InScY2N4 in Pmmm, No. 47, strained +6.75% in shear between [100] and [010] by DFT-PBE => effective mass of electrons 0.19 m_e
TaHfVC3 in P-3m1, No. 164 by PET-OMat-S (machine-learned potential) => ΔEf -0.69 eV atom⁻¹
Al2LuLaO6 in R32, No. 155 by DFT-PBEsol => mh* (harmonic average over directions) 0.913 m_e
cassiterite (tin dioxide), 8 GPa by BLYP+D3 => mh* (harmonic average over directions) 1.478 m_e
Cd5S2Se2Te in I-4m2, No. 119, uniaxially strained by -4.5% along [001] by Stillinger-Weber (force field) => lowest zone-center optical phonon frequency (negative if imaginary) 54.60 cm-1
TaScBa2O6 in P4/mmm, No. 123 by DFT-PBEsol (remark: doubtful) => effective mass of electrons 0.45 m_e
ordered Mg0.5Zn0.5O in R-3m, No. 166, R-3m chemical order, 50% hetero-pairs by rigid-ion Morse (force field) => volume per atom 9.3 Å3/atom
ZnMgSi2O6 in R3, No. 146 by DFT-PBE => mass density 4.366 g/cm³, mean NN distance 1.832 angstrom, a-axis lattice constant 4.794 angstrom, cell parameter along the c axis 13.87 angstrom, mean distance d_avg of the 6 nearest atoms from the Si site 1.813 angstrom
HgCd3S3Se in P3m1 by Stillinger-Weber (force field) => elastic stiffness constant C44 31.04 GPa, Poisson's ratio from the Hill-averaged bulk and shear moduli 0.258, isotropic aggregate VP 4.260 km s⁻¹, transverse wave speed cT in a polycrystalline solid 2.434 km s⁻¹, elastic-constant Debye temperature TD 273.1 K
MgLi4 in C2/m, No. 12 by DFT-PBEsol => a-axis lattice constant 13.96 angstrom, lattice parameter b 4.931 angstrom, cell parameter along the c axis 2.978 angstrom, mass density 0.860 g/cm³, mean NN distance 2.866 angstrom, β (conventional cell) 101.2 °
In3As2Sb in I-4m2 by DFT-PBEsol => elastic stiffness constant C44 30.38 GPa, Poisson's ratio from the Hill-averaged bulk and shear moduli 0.301, empirically estimated Vickers hardness 3.531 GPa, isotropic aggregate VP 3.818 km s⁻¹, transverse wave speed cT in a polycrystalline solid 2.038 km s⁻¹, elastic-constant Debye temperature TD 217.5 K
face-centered cubic silver by DFT (r2SCAN) => elastic stiffness constant C44 45.93 GPa, Poisson's ratio from the Hill-averaged bulk and shear moduli 0.369, isotropic aggregate VP 3.741 km s⁻¹, transverse wave speed cT in a polycrystalline solid 1.705 km s⁻¹, elastic-constant Debye temperature TD 221.2 K [lab value: C44 46 GPa (cubic, single crystal, 298 K), Poisson's ratio 0.38 (298 K), longitudinal speed of sound 3.65 km/s (polycrystal, 295 K), transverse speed of sound 1.61 km/s (isotropic), Debye temperature 215 K (representative value)]
ScGaO3 in R3c by DFT-PBE => lowest zone-center optical phonon frequency (negative if imaginary) 158.6 cm-1
yttrium hafnate pyrochlore, uniaxially strained by +2% along [001] by DFT (r2SCAN) => calculated minimum direct energy gap 3.880 eV
CuNi in P-6m2, No. 187, -1% (0001) biaxial strain by DFT-PBE (remark: doubtful) => density of electronic states g(E) within roughly 0.2 eV on either side of the Fermi level 1.217 states/eV per atom
Si8CGe7 in C2, +1.5% biaxial strain in the (001) plane by DFT (LDA) (remark: doubtful: the gap is so narrow that the bands may be inverted) => effective mass of electrons 0.28 m_e